First-principles data

crystal & space group & system & functional & remark & result & lab value \\
\hline
rhombohedral FeHf₂LiO₆ & R3 & - & DFT-PBE & - & net magnetic moment 0.5 μB per atom & - \\
bcc potassium & - & - & DFT-r2SCAN & - & density 0.850 g/cm³; mean distance to the nearest neighbour 4.630 Å; lattice constant a 5.346 Å; mean distance from the K site to its 8 nearest neighbours 4.630 Å & density 860 kg/m³ (at STP), a = 5.344 Å \\
inverse spinel magnesium orthostannate & Imma & - & HSE06@PBE & - & calculated smallest direct gap 4.425 eV & - \\
trigonal AlAsGa₂Sb₂ & P3m1 & - & PET-OMat-S (machine-learned potential) & - & bulk modulus 50 GPa & - \\
orthorhombic CoGePtSi & Pmc2₁ & uniaxial [100] strain of -3% & AM05 & - & density of states within about 0.2 eV of the Fermi level 0.304 states/eV per atom & - \\
orthorhombic Hf₂O₈VW & Cmmm & (100) biaxial strain, ε = +2% & DFT-r2SCAN & - & lattice constant a 6.661 Å; lattice constant b 6.898 Å; lattice constant c 6.406 Å; density 8.120 g/cm³; mean distance to the nearest neighbour 1.983 Å; shortest distance from Hf to its first shell of neighbours 2.033 Å & - \\
MgZn4O5 & I-4m2 & - & WC & - & calculated smallest direct gap 1.157 eV & Zn0.8Mg0.2O (alloy, Fm-3m): smallest direct gap 4.73 eV (film, abstract says band gap) \\
Ta2Nb2CN3 & I4/mmm & at 7.5 GPa & CHGNet 0.3.0 (machine-learned potential) & - & volume 11 Å³ per atom & - \\
HfZrW2P4 & Pmm2 & - & SCAN & doubtful & density of states within about 0.2 eV of the Fermi level 0.128 states/eV per atom & - \\
SrBi2O6 & P-31m & -3% uniaxial strain along [0001] & HSE06@PBE & - & calculated smallest direct gap 2.796 eV & - \\
cubic zirconia & Fm-3m & - & DFT-r2SCAN & - & calculated smallest direct gap 4.289 eV & ZrO2 (monoclinic, P21/c): smallest direct gap 5.3 eV (electron energy loss spectroscopy) \\
ZnSnO2 & P4mm & - & PBE+D3(BJ) & - & density 5.349 g/cm³; mean distance to the nearest neighbour 2.075 Å; lattice constant a 3.888 Å; lattice constant c 4.438 Å; mean distance from the Zn site to its 4 nearest neighbours 2.021 Å & - \\
InB2Sb3 & P-6m2 & - & LAK & - & calculated band gap 0.0 eV & - \\
tetragonal Ba₃O₉SnTi₂ & P4/mmm & - & rigid-ion Morse (force field) & - & bulk modulus 159 GPa & - \\
rhombohedral MgO₂Zn & R-3m & - & MACE-MPA-0 (machine-learned potential) & - & formation energy -2.1 eV per atom & - \\
alpha-mercuric iodide & P4₂/nmc & (001) biaxial strain, ε = +2.4% & PBE+D3(BJ) & without LO-TO splitting & highest zone-center phonon frequency 126 cm⁻¹ & unstrained HgI2 (red, P42/nmc): highest zone-centre phonon 144 cm⁻¹ (single crystal, B1g mode; some weaker modes not observed, Raman) \\
hexagonal Al₃Sc₂Ta₂ & P6/mmm & (0001) biaxial strain, ε = +0.5% & DFT-PBEsol & - & calculated band gap 0.0 eV & - \\
SnSi4C5 & I-4m2 & +1.5% biaxial strain in the (100) plane & DFT-PBEsol & - & volume 12 Å³ per atom & - \\
rhombohedral AuPd₄Zn₂Zr & R-3m & P = 5 GPa & DFT (LDA) & - & density of states within about 0.2 eV of the Fermi level 0.550 states/eV per atom & - \\
tetragonal Al₃Ge₂Ni₅ & P4/mmm & - & DFT-r2SCAN & - & density of states within about 0.2 eV of the Fermi level 0.395 states/eV per atom & - \\
monoclinic As₃Mo₄P & C2 & (100) biaxial strain, ε = -0.5% & PET-OMat-S (machine-learned potential) & - & energy relative to the unstrained cell 1.001 meV/atom; mean in-plane stress, positive in tension -1.993 GPa & - \\
orthorhombic Fe₂Ni₅Pt & Pmmm & - & DFT-PBE & - & volume 12 Å³ per atom & - \\
Ta2O5 & Cmmm & +3% uniaxial strain along [100] & DFT-PBE & - & calculated smallest direct gap 2.691 eV & unstrained Ta2O5 (Amm2): band gap 4.0 eV (powder, diffuse reflectance) \\
tetragonal CMoNZr & P4/mmm & - & DFT-r2SCAN & - & bulk modulus 288 GPa & - \\
tetragonal Ca₂MgNiO₆ & P4/mmm & - & DFT-PBEsol & - & volume 11 Å³ per atom & - \\
La3AgGeS7 & P63 & +2% biaxial strain in the (0001) plane & DFT-PBE & - & volume 24 Å³ per atom & - \\
Ga4TeSe2S & P3m1 & - & DFT (LDA) & - & calculated band gap 0.6 eV & - \\
monoclinic Hf₃N₆Ti₂Zr & Pm & (001) biaxial strain, ε = +1.5% & LAK & - & calculated band gap 0.0 eV & - \\
tetragonal AgI₂In & I4/mcm & (110)-plane biaxial strain: +2%, cell clamped out of plane & DFT-PBEsol & - & energy relative to the unstrained cell 3.951 meV/atom; mean in-plane stress, positive in tension 0.969 GPa & - \\
cuprite cuprous oxide & - & - & optB88-vdW+U & - & calculated band gap 0.8 eV & band gap 2.2 eV (direct) \\
MnFeB8 & C2/m & - & DFT-PBE & - & formation energy -0.2 eV per atom & - \\
Cd3ZnTe4 & P-43m & - & SevenNet-0 (machine-learned potential) & - & bulk modulus 35 GPa & - \\